formula, symmetry, case, theory, remark, result, observed
AgCuS, Cmcm, -, GW (G0W0@PBE), "doubtful: the step to a band edge, which was taken from another method's bands, may not hold here", theoretical Eg 0.61 eV, "AgCuS (room-temperature orthorhombic (beta), Cmc21): band gap 0.9 eV (optical diffuse reflectance)"
2H-aluminum phosphide, -, -, PBE+D3, -, hole effective mass (harmonic mean over directions) 0.441 mₑ, -
PbSn₂O₃, "P4/nmm, tetragonal", under uniaxial strain of +0.75% in the [001] direction, PBE0@PBE, -, theoretical Eg 1.52 eV, -
1T-SnSSe, -, -, LDA, without LO-TO splitting, maximum zone-center phonon frequency (no LO-TO splitting) 310 cm-1, -
cubic perovskite barium ruthenate, -, at p = 4 GPa, r2SCAN, doubtful, longitudinal sound velocity vl (polycrystalline) 6.717 km/s; transverse sound velocity vt of the polycrystalline aggregate 3.823 km/s; elastic Debye temperature θD 542.1 K, -
Ir₂Pd, "I4/mmm, tetragonal", "-4.5% [001] uniaxial strain, lateral dimensions fixed", PET-MAD-S 1.6 (machine-learned potential), -, lowest optical-branch frequency at the BZ center (negative for an imaginary mode) 139.3 cm-1, -
antifluorite rubidium monoxide, "Fm3̄m, cubic", -, LDA, doubtful, hole effective mass (harmonic mean over directions) 2.961 mₑ, -
CdZrO₂Br₂, "P4mm, tetragonal", -, LDA, -, CBM effective mass 0.39 mₑ, -
Y2Sc4GaN7, R3m, -, PET-OMat-S (machine-learned potential), -, K0 180 GPa, -
ordered WGe₀.₆Si₁.₄, "Fmm2, orthorhombic", -, PBE, -, electronic DOS in a window of about ±0.4 eV centered on the Fermi energy 0.177 states/eV per atom, -
B2 TaRu, -, -, optB88-vdW, doubtful: the cell is unstable against strain in DFT, C11 133.8 GPa; C12 311.4 GPa; C44 77.81 GPa, -
PtCo₂Si₆, "Immm, orthorhombic", -, LAK, -, theoretical Eg 0.00 eV, -
Zr₂CSi, "Pmmn, orthorhombic", at p = 1.5 GPa, r2SCAN, -, V/N 16.1 Å³ per atom, -
MgScS2I, I-4m2, -0.75% biaxial strain in the (001) plane, r2SCAN, -, E(ε) − E(0) 0.580 meV atom⁻¹; average of the two in-plane principal stresses (tension taken as positive) -0.423 GPa, -
GeSnSbCl, Amm2, -, PBEsol, -, theoretical Eg 0.00 eV, -
NaYbTe₂, "R3̄m, rhombohedral", -, PBE, without LO-TO splitting, maximum zone-center phonon frequency (no LO-TO splitting) 156 cm-1, -
NaPO3, R-3c, +3% biaxial strain in the (0001) plane, SevenNet-0 (machine-learned potential), -, V/N 15.1 Å³ per atom, unstrained NaPO3 (P21/c): volume 13.00 Å³/atom (diffraction)
In₂ScAlO₆, "P4/mmm, tetragonal", lattice fixed to that of La₂ScAlO₆, PBEsol, -, electronic DOS in a window of about ±0.2 eV centered on the Fermi energy 0.397 states/eV per atom, -
Sn4Si4C5Ge3, Pm, -2.25% biaxial strain in the (100) plane, optB86b-vdW, -, electronic DOS in a window of about ±0.4 eV centered on the Fermi energy 0.151 states/eV per atom, -
Na₂ZnNbO₄, "P6̄m2, hexagonal", -, PBE, -, ΔHf -1.79 eV atom⁻¹, -
AlInP2, P4/mmm, -, PBEsol, -, electronic DOS in a window of about ±0.2 eV centered on the Fermi energy 0.510 states/eV per atom, -
NbWAsP₃, "Cm, monoclinic", -, PBEsol, -, unit cell dimension a 8.791 angstrom; b-axis length 3.221 angstrom; lattice parameter c 7.546 angstrom; ρ 7.929 g cm⁻³; mean distance to the closest neighbouring atom 2.439 angstrom; lattice parameter β (conventional cell) 119.4 °, -
SrHfC3N6, R3, -, PET-OMAD-S (machine-learned potential), without LO-TO splitting, maximum zone-center phonon frequency (no LO-TO splitting) 2060 cm-1, -
Mg₂ZnAs₂, "I4/mmm, tetragonal", -, PBEsol, -, ρ 3.833 g cm⁻³; mean distance to the closest neighbouring atom 2.467 angstrom; unit cell dimension a 3.881 angstrom; lattice parameter c 15.18 angstrom; average distance from the As site to its first coordination shell 2.289 angstrom, -